compound & space group & system & functional & remark & result & lab value \\
\hline
Nb₆AgAu₃ & Amm2 & - & r2SCAN+SOC & - & density of states within about 0.2 eV of the Fermi level 0.658 states/eV per atom & - \\
AgCu₂GaTe₄ & I4̄2m & -1% equibiaxial strain in (001) & r2SCAN & - & volume 27.4 Å³ per atom & - \\
Hg₂Cd₃S₃Te₂ & R3m & - & PBEsol & - & lowest optical phonon at the zone centre (negative if imaginary) 16.38 cm⁻¹ & - \\
MgRuPtIn & P4/mmm & - & r2SCAN & - & density of states within about 0.4 eV of the Fermi level 0.688 states/eV per atom & - \\
IrO₂ & Pa3̄ & P = 20 GPa & r2SCAN & - & volume 9.3 Å³ per atom & IrO2 (P42/mnm) at ambient pressure: volume = 10.68 Å³/atom (diffraction) \\
AgCu & P4/mmm & ε_[100] = -1%, uniaxial & PET-OMAD-S (machine-learned potential) & - & energy relative to the unstrained cell 0.439 meV/atom; uniaxial stress, positive in tension -1.052 GPa & - \\
In₈As₇Sb & P4̄m2 & +1.2% equibiaxial strain in (001) & GFN1-xTB (tight binding) & - & energy relative to the unstrained cell 0.897 meV/atom; mean in-plane stress, positive in tension 0.423 GPa & - \\
Rh3NiAl6 & Amm2 & at 8 GPa & r2SCAN & - & volume 12.9 Å³ per atom & - \\
YAgCd & C2/m & - & PET-OMAD-S (machine-learned potential) & without LO-TO splitting & highest zone-center phonon frequency 182 cm⁻¹ & - \\
LaAgO₃ & Ama2 & - & SevenNet-l3i5 (machine-learned potential) & - & lowest optical phonon at the zone centre (negative if imaginary) 88.27 cm⁻¹ & - \\
FeCo₄In₅ & P4/mmm & - & v2-sregTM & - & net magnetic moment 0.44 μB per atom & - \\
KAc₂OsSe₆ & Fm3̄m & - & PBEsol & - & formation energy -0.75 eV per atom & - \\